## Cu3Te2Se in Cmcm, orthorhombic
r2SCAN+rVV10 results
volume: 23 Å³/atom

## SnClF in Pnma
HSE06 results
calculated band gap: 4.2 eV

## InGaI2 in Amm2, orthorhombic
r2SCAN+rVV10 results
volume: 34 Å³/atom

## BaSrH3 in P-6m2
r2SCAN results
formation energy: -0.5 eV/atom

## LiMoIr6 in P4/mmm
r2SCAN results
energy above competing phases: 34 meV/atom
states at Fermi level: 0.71 per eV per atom

## Rb3Nb3O6(BO3)2 in P31m
r2SCAN results
magnetic moment: 0.0 μB/atom

## K2LuZn3Ge3 in P3m1, trigonal
r2SCAN results
ratio of the middle to the lowest plasma frequency: 12.4

## Nb3SbS6 in Cm, monoclinic, temperature: 300
r2SCAN results
lattice thermal conductivity in its best direction at 300 K by the Boltzmann equation in r2SCAN: 10.62 W/(m K)
lattice thermal conductivity in r2SCAN at 300 K in the worst direction: 2.49 W/(m K)
ratio of the lattice thermal conductivity in r2SCAN at 300 K in the best direction to that in the worst: 4.3
mean lattice thermal conductivity with one isotope of each element at 300 K by the Boltzmann equation in r2SCAN: 7.51 W/(m K)
mean width of the phonons, as a share of their frequency, in r2SCAN at 300 K: 0.8 %
share of the heat-carrying phonons' scattering that is by four-phonon collisions at 300 K by the Boltzmann equation in r2SCAN: 6 %

## BaMn2Sb2 in P-3m1
r2SCAN+rVV10 results
calculated band gap: 0.3 eV
measured: BaMn2Sb2 (tetragonal ThCr2Si2-type, I4/mmm): band gap 0.41 eV (four-probe electrical resistivity)

## half-Heusler LiCdP in F-43m
HSE06 results
formation energy: -0.5 eV/atom

## WTeO6 in P312, trigonal
r2SCAN results
electronic permittivity: 5.57
lowest optical vibration at Γ: 203 cm⁻¹
highest vibration at Γ, with the longitudinal shift: 919 cm⁻¹

## Cs2SbP in P212121, orthorhombic
r2SCAN+rVV10 results
volume: 40 Å³/atom

## InBi2Te in R-3m, rhombohedral
r2SCAN+rVV10 results
formation energy: 0.0 eV/atom

## SrCuZnH in P4/nmm, tetragonal
r2SCAN results
density: 4.80 g/cm³
cohesive energy: 2.64 eV/atom
states at Fermi level: 0.345 per eV per atom

## LiNbWO6 in R3
r2SCAN results
electronic permittivity: 5.19
lowest optical vibration at Γ: 125 cm⁻¹
highest vibration at Γ, with the longitudinal shift: 977 cm⁻¹

## CaY2Te4 in P2/m, monoclinic
HSE06 results
calculated band gap: 1.2 eV